Computed values

titanium copper oxide TiCu3O4 in P2/m, external pressure of 4.5 GPa; MACE-MPA-0 (machine-learned potential); average volume per atom: 11.5 Å³ per atom
Cd5S4Se in R3m, external pressure of 4 GPa; MACE-MPA-0 (machine-learned potential); average volume per atom: 25.2 Å³ per atom
Hf4MnAs in P4/mcc; DFT (PBE); average volume per atom: 19.3 Å³ per atom
Hf3C2N in C2/m, biaxially strained by +2.25% in the (010) plane; revTPSS; average volume per atom: 12.5 Å³ per atom
scandium aluminate (ScAlO3) in R32, external pressure of 8 GPa; DFT (PBEsol); average volume per atom: 9.7 Å³ per atom; vs measured: ScAlO3 (Pnma) at ambient pressure: volume = 9.30 Å³/atom (diffraction)
zirconium tin selenide ZrSnSe4 in I-4, biaxially strained by +1.5% in the (110) plane; DFT (PBEsol); average volume per atom: 30.6 Å³ per atom
ScIn2GaO6 in R3; MACE-MPA-0+D3(BJ) (machine-learned potential); average volume per atom: 11.9 Å³ per atom
zirconium tin selenide ZrSn3Se8 in R-3m; DFT (PBEsol); average volume per atom: 26.2 Å³ per atom
tetragonal BTO, biaxially strained by +0.75% in the (100) plane; DFT (PBEsol); average volume per atom: 12.8 Å³ per atom; vs measured: unstrained BaTiO3 (P4mm): volume = 12.81 Å³/atom (298 K, diffraction)
Heusler SnCo2Ti; PET-OMat-S (machine-learned potential); average volume per atom: 14.1 Å³ per atom; vs measured: volume = 13.96 Å³/atom (diffraction)
In2B2N3P in Amm2; PET-OMAD-S (machine-learned potential) (remark: doubtful: it relaxed to a cell whose proportions differ from the given one's by over 8%); average volume per atom: 12.7 Å³ per atom
alpha-Al2O3 in R-3c; PET-MAD-S 1.6 (machine-learned potential); average volume per atom: 8.5 Å³ per atom; vs measured: volume = 8.50 Å³/atom (diffraction)
4H-germanium; GFN1-xTB (tight binding); average volume per atom: 24.4 Å³ per atom; vs measured: Ge (Fd-3m): volume = 22.64 Å³/atom (298 K, diffraction)
Nb-Co-Cu compound Nb6CoCu in Pm-3, uniaxial [001] strain of +1.6%; SevenNet-l3i5 (machine-learned potential); average volume per atom: 16.9 Å³ per atom
tantalum tungsten carbide TaWC2 in P4/mmm, biaxially strained by -0.75% in the (001) plane; DFT (PBEsol); average volume per atom: 10.5 Å³ per atom
SnPt2S3Se3 in P3m1, +0.75% uniaxial strain along [11-20]; PET-OMat-S+D3(BJ) (machine-learned potential) (remark: doubtful: it relaxed to a cell whose proportions differ from the given one's by over 8%); average volume per atom: 20.2 Å³ per atom